First-principles data

## tetragonal Pt4PdNi5 (P4/mmm), (1 0 1) facet, 10.6 Å thin film
DFT-r2SCAN results
remark: doubtful: the cells may differ in a second way, such as a distortion that only some of them made, so their differences needn't come from the stated change
work function Φ: 4.8 eV

## monoclinic TiCu3O4 (Cm), (0 1 0) facet, 7.3 Å thin film
HISS results
remark: doubtful: it includes the strain energy of another functional's geometry
specific surface energy: 0.6 J/m²

## rhombohedral BaPt2In (R-3m)
DFT-PBEsol results
electronic density of states near the Fermi level (within about 0.2 eV): 0.415 states/eV per atom
avg. Fermi velocity vF: 5.533 10⁵ m/s
polycrystalline shear modulus in the Voigt-Reuss-Hill approximation: 27.43 GPa
Hill Young's modulus EH: 71.79 GPa
elastic stiffness constant C11: 140.9 GPa
elastic stiffness constant C12: 67.74 GPa

## orthorhombic FeCo2PtNi4 (Pmmm), neutral Ni vacancy defect (Vac(Ni)) (next to 4 Co, 4 Fe and 4 Ni), 32-atom cell, μi = μi(pure element)
SevenNet-0 (machine-learned potential) results
formation energy: 1.2 eV

## tetragonal CoPt2 (I4_1/amd), (0 0 1) facet, 5.7 Å thin film
r2SCAN+rVV10 results
work function Φ: 5.2 eV

## Sc2Ni2O7 (Fd-3m), Dy substituting for Sc, 1 in 8
DD-r2SCANH results
calculated largest Eg near the Fermi energy: 1.075 eV
calculated gap between the highest occupied and lowest unoccupied levels: 0.405 eV
total spin magnetic moment of the cell: 5 Bohr magnetons
maximum local spin moment: 4.908 Bohr magnetons

## γ-MnO2 (C2/m), (001) surface, 10.5 Å film
DFT (LDA) results
remark: not the ground state; doubtful: it includes the strain energy of another functional's geometry
specific surface energy: 1.0 J/m²

## monoclinic SrMg3SnN4 (Cm)
M08-HX results
calculated largest Eg near the Fermi energy: 4.763 eV
calculated gap between the highest occupied and lowest unoccupied levels: 4.763 eV

## MnCo2Ge (Fm-3m)
r2SCAN+rVV10 results
electronic density of states near the Fermi level (within about 0.4 eV): 0.362 states/eV per atom
spin polarization around the Fermi energy: 62.64 %
maximum local spin moment: 3.223 Bohr magnetons
lab value: ordered moment 3.25 μB (for Mn, XMCD)

## rhombohedral Pt2NiSi4 (R-3m)
DFT-PBEsol results
electronic density of states near the Fermi level (within about 0.4 eV): 0.350 states/eV per atom

## tetragonal MoCoRhCu (I-4m2)
DFT-r2SCAN results
volume: 13 Å³/atom

## PbTe2 (I4/mcm), (100) surface, 13.8 Å film
DFT-HSE06 results
calculated direct band gap: 0.612 eV

## Mn2Ge (Fmmm)
DFT (LDA) results
total magnetic moment per atom: 2.0 μB per atom

## trigonal Y3PtAuAgIn3 (P3), neutral Y self-interstitial (Y(i)), simulation box of 27 atoms
DFT (LDA) results
electronic density of states near the Fermi level (within about 0.4 eV): 0.471 states/eV per atom

## rhombohedral Pd2NiAu (R-3m), (10-10) facet, 5.6 Å thin film
DFT-HSE06 results
total magnetic moment per atom: 0.4 μB per atom

## monoclinic Rh2AsBi (P2_1/c), (1 0 0) facet, 7.6 Å thin film
DFT-PBEsol results
electronic density of states near the Fermi level (within about 0.2 eV): 0.689 states/eV per atom

## AgHgF6 (P-1), neutral F vacancy (site 2 of 3), 32-atom cell, from the pure elements
DFT-r2SCAN results
remark: doubtful: it includes the strain energy of another functional's geometry
formation energy: 1.0 eV

## tetragonal BeCd3Te4 (I-42m), (1 0 0) facet, 15.7 Å thin film
DFT-r2SCAN results
EA: 4.6 eV

## tetragonal Au2AgZn (P4/mmm)
r2SCAN+SOC results
electronic density of states near the Fermi level (within about 0.4 eV): 0.256 states/eV per atom

## Ir2ZnGa (P4/mmm), neutral Ga-on-Zn antisite, 32-atom cell
DFT-HSE06 results
electronic density of states near the Fermi level (within about 0.4 eV): 0.179 states/eV per atom

## KEuSiS4 (P21/m), Sb substituting for Si, 1 in 4
SCAN+rVV10 results
electronic density of states near the Fermi level (within about 0.4 eV): 0.595 states/eV per atom
spin polarization around the Fermi energy: 88.15 %
total spin magnetic moment of the cell: 25 Bohr magnetons
maximum local spin moment: 6.330 Bohr magnetons

## tetragonal AlB4N5 (I-4), Hg atom occupying an Al lattice site (Hg(Al)), 1 in every 4 substituted
DFT-PBEsol results
total spin magnetic moment of the cell: 0.999 Bohr magnetons
maximum local spin moment: 0.163 Bohr magnetons

## RbSeS2 (P1)
DFT-PBEsol results
θD^el: 155.0 K

## InMnF3 (Ama2), (100) surface, 8.1 Å film
DFT-PBEsol results
remark: not the ground state
nearest-neighbor distance averaged over all atoms: 2.038 Å
vertical distance between the film's topmost and bottommost nuclei: 6.763 Å
shortest interatomic contact: 1.902 Å

## tetragonal La2CoAuC (P4/mmm)
DFT-r2SCAN results
a-axis length: 5.372 Å
lattice parameter c: 3.629 Å
crystal density: 8.654 g/cm3
nearest-neighbor distance averaged over all atoms: 2.448 Å
mean interatomic distance between gold and its 22 nearest neighbouring atoms: 3.730 Å

## tetragonal RbSrCl2Br (P4/mbm), (1 0 0) facet, 11.4 Å thin film
DFT-r2SCAN results
specific surface energy: 0.3 J/m²

## orthorhombic Ba2CuO3 (Immm), Re atom occupying a Cu lattice site (Re(Cu)), 1 in every 5 substituted
DFT-PBEsol results
energy of substitution: -0.6 eV

## hexagonal Mg2PdGa3 (P6_3/mmc), Cd atom occupying a Ga lattice site (Cd(Ga)), 1 in every 18 substituted
r2SCAN+rVV10 results
energy of substitution: 0.5 eV

## tetragonal MoRh4Pt4 (I4/mmm), (1 0 0) facet, 16.3 Å thin film
DFT-r2SCAN results
specific surface energy: 2.5 J/m²

## monoclinic CaH2PbO2Br2 (Cm), (0 1 0) facet, 5.8 Å thin film
r2SCAN+rVV10 results
ionization potential (IP): 6.7 eV

## trigonal BaZn2Sb2 (P-3m1)
rMS-RPBEl results
calculated band-gap energy: 0.0 eV

## tetragonal Sr2MnPt3Si4 (P-4m2)
PET-OMat-S (machine-learned potential) results
polycrystalline shear modulus in the Voigt-Reuss-Hill approximation: 40.80 GPa
Hill Young's modulus EH: 106.6 GPa
elastic stiffness constant C11: 145.8 GPa
elastic stiffness constant C12: 54.67 GPa
elastic stiffness constant C13: 75.93 GPa
elastic stiffness constant C33: 124.0 GPa